Q: What does PW91 give for Ba2SeS (space group P4/mmm) (+1.2% biaxial strain in the (001) plane)?
A: The calculated minimum vertical band gap is 2.047 eV.

Q: What does GGA-PBE give for InSc5Al2N8 (space group I-4m2)?
A: The electron effective mass is 0.36 mₑ.

Q: What does GGA-PBEsol give for alpha-WSi$_2$?
A: The Fermi-level density of states is 0.075 states/eV per atom.

Task: estimate the revPBE result for cubic ordered Ga$_{0.75}$In$_{0.25}$Sb (space group P$\bar{4}$3m, #215).
Answer: ΔE$_f$ -0.17 eV per atom

Q: What does GGA-PBE give for rhombohedral ordered Mg$_{0.5}$Zn$_{0.5}$O (space group R3m, #160) (-0.8% biaxial strain in the (0001) plane)?
A: The out-of-plane strain ε$_⊥$ for the (0001) orientation is 0.547 %.

Task: estimate the r²SCAN+rVV10 result for akimotoite (MgSiO$_3$) (space group R$\bar{3}$, #148) (remark: without LO-TO splitting).
Answer: maximum zone-center phonon frequency (no LO-TO splitting) 802 cm^-1
As measured, it has a highest zone-centre phonon of 802 cm⁻¹ (powder, 293 K, Raman spectroscopy).

Q: What does MACE-MPA-0+D3(BJ) (machine-learned potential) give for rhombohedral CsCdAs$_3$O$_6$ (space group R3, #146)?
A: The V/N is 20.3 Å³/atom.

Q: What does r²SCAN+rVV10 give for InB2Sb3 (space group Fmm2)?
A: The density is 5.385 g/cm^3, the average nearest-neighbor distance is 2.238 angstrom, the lattice parameter along the a axis is 7.330 angstrom, the length of lattice vector b is 12.19 angstrom, the c-axis length is 6.926 angstrom and the average Sb-site bond length (2 nearest neighbors) is 2.163 angstrom.

Task: estimate the WC result for CuCdZn4O6 (space group R3).
Answer: ΔE$_f$ -1.32 eV per atom

Q: What does GGA-PBE give for trigonal Sn$_2$GeSeTe$_2$ (space group P$\bar{3}$m1, #164) (-1% biaxial strain in the (10-10) plane)?
A: The V/N is 28.7 Å³/atom.

Q: What does r²SCAN give for In2Ag3Sn2 (space group C2/m) (+1.5% shear strain between [100] and [010])?
A: The DOS near E$_F$ (about ±0.2 eV) is 0.315 states/eV per atom.

Task: estimate the r²SCAN result for trigonal Cd$_2$ZnSeTe$_2$ (space group P3m1, #156) (+1.5% biaxial strain in the (0001) plane).
Answer: strain-induced change in total energy 3.290 meV/atom and average in-plane normal stress (+ tensile, − compressive) 1.228 GPa